Calculated properties

Compound; Space group; Case; Theory; Remark; Result; measured
Sr2Ru3O10; P1, No. 1; -; r2SCAN; the magnetic order is undecided; "largest atomic moment 1.41 μB; magnetisation 0.10 T; lead of parallel spins over the best other order -119.4 meV per magnetic atom"; -
Mg2ZnO3; Immm, No. 71; -; a hybrid's calculation of manganese's light (HSE06 ΔSCF on r2SCAN+U's structure, scaled to measurement); -; energy of Mn²⁺'s emission 1.7 eV; -
Mg16Sb8N23F; P1, No. 1; -; r2SCAN; -; "shear modulus 60 GPa; Young's modulus 153 GPa"; -
Ba3Cu2Sc2O5Se2; I4/mmm, No. 139; -; HSE06; -; "computed least direct gap 2.80 eV; computed band gap with spin-orbit coupling 2.71 eV"; band gap = 3.09 eV (powder, diffuse reflectance)
delafossite AgInO2; R-3m, No. 166; -; HSE06; -; computed band gap 1.62 eV; band gap = 1.9 eV (α, delafossite)
Zn2Be3Te5; P21, No. 4; H_i; r2SCAN, against HSE06's band edges; -; "defect's donor level, below the conduction-band bottom 2.05 eV; defect's deepest level, from the nearer band edge 0.74 eV; defect's acceptor level, above the valence-band top 0.74 eV; formation energy of interstitial H⁺ at the valence-band top 1.39 eV"; -
pyrochlore Ca2Ru2O7; -; -; r2SCAN+U; -; computed least direct gap 0.18 eV; -
Rb2PbS3(0 1 0) surface; C2/m, No. 12; -; r2SCAN; -; ionization energy 5.54 eV; -
MgNi2O4; Pmma, No. 51; -; r2SCAN+U; -; energy of formation -1.59 eV/atom; -
CaPbMgTe3(1 3 1) surface; C2/m, No. 12; -; r2SCAN; -; surface energy 0.25 J/m2; -
Ba3Ge4Te; I4/mcm, No. 140; -; HSEsol; -; volume 32.4 Å³/atom; -
MgNiInRhO6; R3; -; r2SCAN; -; net moment 0.00 μB/atom; -